ThMn12-type DyTiFe₁₁ in Imm2, No. 44 / DFT-PBE / lattice constant a: 4.710 Å / lattice constant b: 8.423 Å / lattice constant c: 8.501 Å
NaCaAsO₄ in Pnma, No. 62, +3% biaxial strain in the (001) plane / B3LYP / calculated smallest direct gap: 5.617 eV
WMoO6 in P4/mmm, at 6 GPa / DFT-PBEsol / density of states within about 0.2 eV of the Fermi level: 0.078 states/eV per atom
Pd₃NiGe₂Si₂ in Pm, No. 6, +2% biaxial strain in the (001) plane / DFT-PBE / density of states within about 0.2 eV of the Fermi level: 0.250 states/eV per atom / energy relative to the unstrained cell: 6.951 meV/atom / mean in-plane stress, positive in tension: 3.440 GPa
GaAl3N4 in Cm, -0.75% biaxial strain in the (001) plane / DFT (LDA) / mean electron effective mass: 0.30 m_e
Sn2PbSiGe4 in Pm / DFT-PBEsol / volume: 27.2 Å³/atom
Ba3SrSi8 in R32, -1.6% biaxial strain in the (11-20) plane / PET-OMat-S (machine-learned potential) / volume: 24.8 Å³/atom
bct Sn in I4/mmm, No. 139 / DFT-PBEsol / elastic constant C13: 53.72 GPa / elastic constant C33: 50.91 GPa / elastic constant C44: 23.05 GPa / Poisson's ratio (Hill average): 0.430 / longitudinal speed of sound in a polycrystal: 2.878 km/s / transverse speed of sound in a polycrystal: 1.006 km/s; vs experimental value: Sn (I41/amd): longitudinal speed of sound = 3320 m/s (298 K, rolled), transverse speed of sound = 1.67 km/s (polycrystal, 295 K); Sn (beta (white tin), I41/amd): Poisson's ratio = 0.33
In₃GaPAs₃ in Pmm2, No. 25, -2% biaxial strain in the (001) plane / DFT-PBEsol / longest distance from In to its first shell of neighbours: 2.622 Å / strain normal to the (001) plane: 2.097 %
zinc-blende Si₀.₅Ge₀.₅, -0.75% biaxial strain in the (001) plane / PET-MAD-S 1.6 (machine-learned potential) (remark: without LO-TO splitting) / highest zone-center phonon frequency: 417 cm-1; vs experimental value: Si0.5Ge0.5 (diamond-type random alloy, Fd-3m): highest zone-centre phonon = 490 cm⁻¹ (film, 300 K, Raman scattering)
B₂NP in R3m, No. 160, +0.8% biaxial strain in the (11-20) plane / DFT-PBEsol / energy relative to the unstrained cell: 1.882 meV/atom / mean in-plane stress, positive in tension: 4.409 GPa
NaAgFBr in R3m, No. 160 / PET-MAD-S 1.6 (machine-learned potential) / volume: 19.3 Å³/atom
tantalum vanadium nitride (TaVN₂) in Pmm2, No. 25 / DFT-r2SCAN / formation energy: -1.31 eV/atom
indium nitride (InN), -1.5% uniaxial strain along [0001] / DFT-PBEsol / lowest optical phonon at the zone centre (negative if imaginary): 84.54 cm⁻¹
ordered Sn₀.₂₅Si₀.₂₅Ge₀.₅ in Cm, No. 8 / DFT-PBEsol / density of states within about 0.4 eV of the Fermi level: 0.088 states/eV per atom
Li₂ScTa intermetallic in Pmm2, No. 25, +1.5% uniaxial strain along [100] / DFT-PBEsol / volume: 18.8 Å³/atom
titanium tin carbide (Ti₃SnC₄) in P4̄3m, No. 215 / PET-OMat-S (machine-learned potential) (remark: without LO-TO splitting) / highest zone-center phonon frequency: 660 cm-1
sodium chloride (NaCl) in P6₃mc, No. 186, on the lattice of AgCl / DFT-PBE / lowest optical phonon at the zone centre (negative if imaginary): 24.85 cm⁻¹
ordered Ge₀.₂₅Si₀.₇₅ in P3m1, No. 156, +2.4% biaxial strain in the (0001) plane / AM05 / calculated band gap: 0.29 eV
Ta₃Co₃Ge₂Si in P6̄, No. 174 / MS2 / density of states within about 0.2 eV of the Fermi level: 0.672 states/eV per atom
TaNbCN in P3m1, No. 156, +2.4% biaxial strain in the (0001) plane, other dimensions held / DFT-PBE / density of states within about 0.2 eV of the Fermi level: 0.670 states/eV per atom / energy relative to the unstrained cell: 18.81 meV/atom / mean in-plane stress, positive in tension: 9.149 GPa
cadmium lead telluride (CdPbTe₂) in R3m, No. 160 / PET-OMat-S (machine-learned potential) / elastic constant C11: 32.19 GPa / elastic constant C12: 20.76 GPa / elastic constant C13: 20.38 GPa / elastic constant C33: 39.88 GPa / elastic constant C44: -3.39 GPa
vanadium niobium carbide (VNbC₂) in P4/mmm, No. 123 / RPBE / bulk modulus: 285 GPa
chalcopyrite CdSnAs₂ / DFT (LDA) (remark: doubtful) / elastic constant C44: 34.59 GPa / Poisson's ratio (Hill average): 0.304 / longitudinal speed of sound in a polycrystal: 4.022 km/s / transverse speed of sound in a polycrystal: 2.135 km/s / elastic Debye temperature: 236.3 K; vs experimental value: transverse speed of sound = 2.06 km/s, Debye temperature = 223 K (from elastic constants)
ordered Sn₀.₇Si₀.₃ in R3m, No. 160 / SevenNet-l3i5 (machine-learned potential) / bulk modulus: 42 GPa
titanium nitride (TiN), +1.5% uniaxial strain along [001] / MEAM (force field) / volume: 9.6 Å³/atom; vs experimental value: unstrained TiN (Fm-3m): volume = 9.49 Å³/atom (diffraction)
K5LiSe3 in P-62m / DFT-HSE06 / calculated band gap: 2.29 eV
Y2Sc2AlIn3N8 in P2 / DFT-PBE / shortest distance from Sc to its first shell of neighbours: 2.209 Å / longest distance from Sc to its first shell of neighbours: 2.349 Å
ordered Cd₀.₂Zn₀.₈S in P3m1, No. 156, -1% biaxial strain in the (0001) plane / DFT-r2SCAN / mean electron effective mass: 0.24 m_e
Al₂PCl₂Br in P2/m, No. 10 / HSEsol / calculated band gap: 2.68 eV
alpha-cristobalite GaPO₄ / B3LYP / calculated band gap: 6.75 eV; vs experimental value: GaPO4 (P3121): band gap = 7.1 eV
ordered Ge₀.₂₅Si₀.₇₅O₂ in C2/m, No. 12 / DFT-PBEsol / lowest optical phonon at the zone centre (negative if imaginary): 200.9 cm⁻¹ / mean electronic relative permittivity: 3.666 / long-wavelength refractive index (mean over directions): 1.915